DFT results

KReN2 (P63/mmc) by r2SCAN+rVV10 -> formation energy -0.38 eV/atom
FeF2 (Fm-3m) by r2SCAN+U -> magnetic moment 0.00 μB/atom [measured: FeF2 (amorphous): saturation moment per atom = 1.3 μB (film, approximate; saturated at high field, below 21 K, magnetization)]
RhNiF₈ (No. 2) by r2SCAN+U -> maximum local magnetic moment 0.99 μB, magnetisation μ0M 0.10 T, ferromagnetic stabilization energy relative to the lowest competing magnetic order -8 meV per magnetic atom
Ga₂Os₃Ni₃Gd₄ (No. 12) by r2SCAN -> magnetic moment 2.40 μB/atom
Mn₃LaCa₃O₉ (No. 1) by r2SCAN+U -> density ρ 4.64 g/cm3, formation energy ΔEcp relative to the most competing phases 94 meV per atom
ZnCa₂N₂ (No. 139) by r2SCAN+rVV10 -> computed direct gap Eg^dir 1.34 eV [measured: smallest direct gap = 1.9 eV (crystalline ZnCa2N2, powder)]
antiperovskite InMn₃N, substrate: KTaO3(001) by r2SCAN -> misfit strain for the best simple lattice match to KTaO₃(001) 2.5 %, misfit strain for the best symmetry-preserving match to KTaO₃(001) 2.5 %, lattice mismatch strain with KTaO₃(001) for the best simple match that retains symmetry 2.5 %
ZrNpCN (No. 129) by r2SCAN -> modulus of rigidity 103 GPa, Young modulus 260 GPa
NaOCN (No. 160) by PBE -> K0 24 GPa
AgMn₂Li₄Sb₃ (No. 44) by r2SCAN -> computed E_gap 0.59 eV
PdMnCs₂Cl₆ (No. 139) by PBE+U -> cell volume per atom 30.1 A^3/atom
Sr₂AsI (No. 166) by r2SCAN+rVV10 -> magnetic moment 0.00 μB/atom
SrIrSi3 (I4mm) by PBE -> cell volume per atom 18.5 A^3/atom
AuCu₃Y₄O₁₂ (No. 6) by r2SCAN -> cell volume per atom 12.4 A^3/atom
Ni₃MnH₄ (No. 221) by r2SCAN -> maximum local magnetic moment 3.13 μB, magnetisation μ0M 0.00 T, magnitude of the spin polarization at the Fermi level 0.0 %, ferromagnetic stabilization energy relative to the lowest competing magnetic order -58 meV per magnetic atom
TaCr₂O₆ (No. 136) by r2SCAN+U -> cell volume per atom 10.4 A^3/atom